First-principles data

Within HSEsol, triclinic LiAl(PO₄)(OH) (P1̄, no. 2) is found to have an electronic permittivity of 2.62.

bismuthinite (Bi₂S₃) (Pnma, no. 62) was studied in r2SCAN+rVV10, where its electronic permittivity equals 11.9. As measured, it has an electronic permittivity of 10.9 (orthorhombic).

Within revPBE, orthorhombic Bi₂ZnB₂O₇ (Pba2, no. 32) is found to have an electronic permittivity of 4.52.

magnesite (MgCO3) (R-3c) was studied in HSE06+D3, where its electronic permittivity equals 2.63.

Within HSE06 hybrid DFT, tetragonal Sr₂CuO₂Cl₂ (I4/mmm, no. 139) (structure relaxed with r2SCAN+D4) (remark: on the structure from r²SCAN+D4) is found to have an electronic permittivity of 3.77. Measurements on it find an electronic permittivity of 3.8 (quoted experimental value).

rock-salt RbI (Fm3̄m, no. 225) was studied in r2SCAN+rVV10, where its electronic permittivity equals 2.72. In the lab, RbI (Fm-3m) shows an electronic permittivity of 2.58 (290 K).

Within HSEsol, rhombohedral Sb2Te3 (R-3m) is found to have an electronic permittivity of 37.6. When it is measured, the electronic permittivity is 51 (in the basal plane).

stibiocolumbite (NbSbO₄) was studied in revPBE, where its electronic permittivity equals 5.61.